Formula & Space group & Case & Theory & Remark & Result & experiment \\
\hline
trigonal Hf2Zr2S3Se5 & P3m1, no. 156 & under biaxial strain of +3% in the (0001) plane, other dimensions fixed & LDA & - & hole effective mass m_h* harmonically averaged over directions 0.563 m0; strain energy E_s 19.60 meV per atom; ⟨σ_∥⟩ (tension positive) 4.307 GPa & - \\
tetragonal LaTaO4 (lanthanum tantalum oxide) & P-4m2, no. 115 & - & GW (G₀W₀@PBEsol) & - & calculated smallest direct gap 3.950 eV & - \\
trigonal Ru7Ir3 intermetallic & P3m1, no. 156 & - & PBEsol & - & cell volume per atom 14 Å^3/atom & - \\
orthorhombic Ba2TiPbO6 (barium titanium lead oxide) & Amm2, no. 38 & +1.5% biaxial strain parallel to (001) & LDA+U & - & strain energy E_s 5.315 meV per atom; ⟨σ_∥⟩ (tension positive) 3.990 GPa & - \\
hexagonal InGaS2 (indium gallium sulfide) & P-6m2, no. 187 & - & r2SCAN & - & hole effective mass m_h* harmonically averaged over directions 0.410 m0 & - \\
orthorhombic Hf3N2O3 & Cmcm, no. 63 & -1.5% axial strain in the [100] direction & PET-MAD-S 1.6 (machine-learned potential) & - & cell volume per atom 14 Å^3/atom & - \\
Mo2Ni3Ag3 & Pm & +3% shear strain between [010] and [100] & PBEsol & - & near-Fermi-level density of states (DOS, window half-width ≈ 0.2 eV) 0.843 states/eV per atom; strain energy E_s 2.158 meV per atom; τ 1.649 GPa & - \\
PbSnSeTe & P4/mmm & -1% biaxial strain in the (001) plane & vdW-DF2 & - & cell volume per atom 35 Å^3/atom & - \\
tetragonal TiTaWCo9 intermetallic & P4mm, no. 99 & - & PBEsol & - & cell volume per atom 11 Å^3/atom & - \\
rhombohedral Ni3Au3Sn2 intermetallic & R-3m, no. 166 & +2% biaxial strain parallel to (10-10) & r2SCAN+rVV10 & - & near-Fermi-level density of states (DOS, window half-width ≈ 0.2 eV) 0.435 states/eV per atom & - \\
cubic CdSn3Te4 (cadmium tin telluride) & P-43m, no. 215 & - & PBEsol & doubtful: the cell is unstable against strain in DFT & elastic stiffness coefficient c11 29.74 GPa; elastic stiffness coefficient c12 30.08 GPa; elastic stiffness coefficient c44 -15.29 GPa & - \\
cubic ZnO (zinc oxide) & F-43m, no. 216 & - & HSE06+D3(BJ) & - & calculated energy gap 2.4 eV & band gap = 3.27 eV (zinc blende) \\
B27 TiSi & - & - & PBE & - & lattice parameter a 6.535 Å; b-axis length 3.647 Å; length of lattice vector c 5.006 Å; calculated density 4.229 g/cm³; average nearest-neighbor distance 2.487 Å; min. Si–1NN distance 2.406 Å & a = 6.55, b = 3.64, c = 4.99 Å (published cell of synthetic TiSi, on the paper's own axes), density = 4.34 g/cm³ (orthorhombic, printed as specific gravity) \\
B2 RuTa & Pm-3m & - & WC & - & near-Fermi-level density of states (DOS, window half-width ≈ 0.2 eV) 1.491 states/eV per atom; average Fermi velocity 3.488 10⁵ m/s & - \\
monoclinic GeSi2O6 & C2, no. 5 & +1.2% axial strain in the [100] direction & PBE & - & strain energy E_s 0.343 meV per atom; uniaxial normal stress (compression negative) 0.815 GPa & - \\
monoclinic In8Te3Se3S2 & Pm, no. 6 & under biaxial strain of +2% in the (001) plane, other dimensions fixed & r2SCAN+D3(BJ) & - & average nearest-neighbor distance 2.684 Å; min. Se–1NN distance 2.688 Å; longest Se–neighbour distance in the first coordination sphere 2.712 Å & - \\
orthorhombic Ta5Nb intermetallic & Pmm2, no. 25 & - & PBEsol & - & calculated energy gap 0.0 eV & - \\
rhombohedral LaBiAl2O6 (lanthanum bismuth aluminum oxide) & R32, no. 155 & under +1.12% shear between [1-100] and [0001] & WC & doubtful: the cells may differ in a second way, such as a distortion that only some of them made, so their differences needn't come from the stated change & electron effective mass 0.31 m0 & - \\
tetragonal NbRu2Al intermetallic & P4/mmm, no. 123 & under +6.75% shear between [110] and [001] & LDA & - & near-Fermi-level density of states (DOS, window half-width ≈ 0.2 eV) 0.332 states/eV per atom; average Fermi velocity 4.260 10⁵ m/s; strain energy E_s 22.12 meV per atom; τ 7.436 GPa & - \\
NaLiNb2O6 & R3 & +0.75% shear strain between [0001] and [11-20] & PBE0 & - & calculated smallest direct gap 5.341 eV & - \\
trigonal In3Ga5Se6S2 & P3m1, no. 156 & - & PET-OMAD-S+D3(BJ) (machine-learned potential) & without LO-TO splitting & highest phonon wavenumber at q = 0 (without LO–TO splitting) 316 cm-1 & - \\
orthorhombic Pb5C4Ge & Imm2, no. 44 & - & LDA & - & near-Fermi-level density of states (DOS, window half-width ≈ 0.2 eV) 0.078 states/eV per atom & - \\
monoclinic Ti3SiO8 & P2/m, no. 10 & - & GFN1-xTB (tight binding) & - & electron effective mass 1.60 m0 & - \\
rhombohedral PtTe (platinum telluride) & R-3m, no. 166 & -1% biaxial strain parallel to (0001) & PBE+D3(BJ) & - & lattice parameter a 3.926 Å; length of lattice vector c 19.93 Å; calculated density 12.09 g/cm³; average nearest-neighbor distance 2.597 Å; min. Te–1NN distance 2.597 Å; longest Te–neighbour distance in the first coordination sphere 2.597 Å & unstrained PtTe (R-3m): a = 3.963, c = 19.98 Å (diffraction) \\